Simulation summary

## Pb3S2Se (I4/mmm), (110) surface, 11.9 Å film
LDA results
electron affinity (EA): 3.7 eV

## monoclinic ordered Zr0.5Ti0.5GeSi (C2), Al_Si defect (10-fold site), dopant: Al, 25%
PBEsol results
unit-cell parameter a: 5.045 Å
cell parameter along the b axis: 8.611 Å
cell length c: 5.108 Å
average of the 10 shortest interatomic distances from the doping site: 2.815 Å
relative change in mean atomic volume: 1.821 %

## zinc-blende InP (F-43m), (110) surface, 4.2 Å film
PBEsol results
electron affinity (EA): 3.7 eV
measured: electron affinity 4.38 eV (single crystal, (110) face, photoelectric threshold minus gap)

## orthorhombic RhGe(001), film 9.7 angstroms in thickness
r2SCAN+SOC results
remark: doubtful: it includes the strain energy of another functional's geometry
γ_surf: 1.7 J/m^2

## monoclinic Cd3SeTe2 (Pm), Te_Se^0 defect (site 2 of 2), relative to the pure elements, supercell of 24 atoms
PET-OMAD-S (machine-learned potential) results
formation enthalpy: 0.4 eV

## hexagonal NbWSe4 (P-6m2), Se_i^0 defect, relative to the pure elements, supercell of 54 atoms
r²SCAN results
remark: doubtful: it includes the strain energy of another functional's geometry
formation enthalpy: 2.5 eV

## 2H-SnS2, two-dimensional structure, layer count 2
r²SCAN results
IP: 7.1 eV
measured: SnS2 (P-3m1): ionisation energy 6.44 eV (single crystal, 300 K, slight surface contamination, possible band bending, XPS)

## GeSiO4 (P21/c), (001) surface, 4.7 Å film
PBE results
electron affinity (EA): 4.0 eV

## Ni3IrGe2Si2 (I4mm), neutral Ni-on-Ir antisite, 32-atom cell, from the pure elements
PBE results
formation enthalpy: 0.2 eV

## Ta2CAl (R-3m)
PET-OMat-S (machine-learned potential) results
E_f: -0.5 eV/atom

## Mg14AgSb (P-6m2), neutral Mg vacancy (next to 2 Ag and 10 Mg), 32-atom cell, from the pure elements
PET-MAD-S 1.6 (machine-learned potential) results
formation enthalpy: 0.8 eV

## α-quartz SiO2 (P3221), (0001) surface, 9.1 Å film
PBE+D4 results
IP: 8.4 eV
measured: SiO2 (amorphous): ionisation energy 9.4 eV

## cubic CaMgCo4S8 (F-43m)
PBEsol results
E_f: -0.7 eV/atom

## monoclinic HfVTe4 (P2/m), two-dimensional structure, number of layers: 1
LDA results
density of states within about 0.2 eV of the Fermi energy: 0.605 states/eV per atom
spin polarization near the Fermi level: 53.80 %
max. atomic spin moment ms: 1.263 Bohr magnetons

## Cs3SrPb2Cl9 (P-3m1)
r²SCAN results
remark: doubtful: the cell and its end members may not have kept one structure
excess enthalpy over a mechanical mixture of Pm-3m CsPbCl3 and Pm-3m CsSrCl3: 4.750 meV atom⁻¹

## rhombohedral LiAlS2(11-20) (R3m), film 5.7 angstroms in thickness
HSE06@PBE results
theoretical Eg: 3.1 eV

## 4H-ZnS (P63mc), Bi_Zn defect (site 1 of 2), 1 of 16 replaced
PBEsol results
substitution energy: 3.5 eV

## trigonal GaAl2P3(11-20) (P3m1), film 5.8 angstroms in thickness
PET-OMat-S (machine-learned potential) results
γ_surf: 0.9 J/m^2

## FeB-type TiSi (Pnma)
PBEsol results
remark: doubtful: it includes the strain energy of another functional's geometry
E_f: -0.9 eV/atom
measured: formation enthalpy -145 kJ/mol, or -0.752 eV/atom (direct reaction calorimetry)

## orthorhombic TaWMo2Se8 (Pmm2), V_Mo^0 defect (site 1 of 2), cell size N_atoms = 24
PBE+D3(BJ) results
average outward displacement of the defect's nearest neighbors: 0.021 Å
largest displacement magnitude among host-lattice atoms: 0.087 Å

## Se3S (Im-3m)
MACE-MPA-0 (machine-learned potential) results
remark: doubtful: the cell and its end members may not have kept one structure
enthalpy of mixing ΔH_mix with respect to pure Pm-3m sulfur and Pm-3m selenium: 6.655 meV atom⁻¹

## monoclinic TiNb2TaO8 (Pm)
WC results
density of states within about 0.4 eV of the Fermi energy: 0.493 states/eV per atom

## orthorhombic Si2C(100) (Imm2), film 4.8 angstroms in thickness
PBEsol results
work function: 5.1 eV

## trirutile MgBi2O6(100), film 4.9 angstroms in thickness
LDA results
electron affinity (EA): 7.3 eV